formula; space group; case; functional; V/N [Å³/atom]; experimental value
ordered Zn0.8Hg0.2Se0.2Te0.8; P1; (001) plane strained biaxially by +2.4%; PET-MAD-S 1.6+D3(BJ) (machine-learned potential); 29; -
U2RhC2; I4/mmm; -; LDA; 14; -
InGaS3; Cmc21; +0.5% uniaxial strain along [001]; PET-OMAD-S+D3(BJ) (machine-learned potential); 21; -
wurtzite HgS; P63mc; -; AM05; 26; HgS (F-43m): volume = 25.05 Å³/atom (diffraction)
GaMg3Pt4; P4/mmm; -; rMS-RPBEl; 15; -
SnGe2SiO8; Cmmm; -; PBEsol; 10; -
P3Ta2; C2/m; -; r2SCAN; 18; -
rock-salt BiLu; -; uniaxially strained by -0.5% along [001]; PET-OMAD-S (machine-learned potential); 30; -
Cd2Ga2Y; I4/mmm; -; PBEsol; 21; -
auricupride (AuCu3); -; -; vdW-DF3-opt2; 13; volume = 13.08 Å³/atom (diffraction)
HfSe2; Pnma; -; HSE06; 20; -
Hf2LiN3; P-3m1; -; HSE06; 11; -
Mg2OSc6; Fm-3m; -; BEEF-vdW; 21; -
Cd5Hg2S7; R3m; -; PET-OMat-S (machine-learned potential); 26; -
Au3CuS2; I41/amd; -; PET-MAD-S 1.6 (machine-learned potential); 20; -
IrSc3Zn2; P4/mmm; -; PET-OMat-S (machine-learned potential); 18; -
Cl3CsGa; Pm-3m; -; LDA; 25; -
Al2Au2Ba; I4/mmm; at a pressure of 0.5 GPa; MS2; 23; -
Ta7V; Pmmm; (100) plane strained biaxially by -0.8%; PBEsol; 17; -
AgF6InV; F-43m; -; LDA; 16; -
CdZn5SSe5; P3m1; -0.8% uniaxial strain along [11-20]; HSE06; 23; -
Fe3Al2Ge; P-3m1; -; LDA; 11; -
HfK2PbSe4; P2/m; -; HSE06; 29; -
La6As2P3Te; C2/m; -; PBEsol; 28; -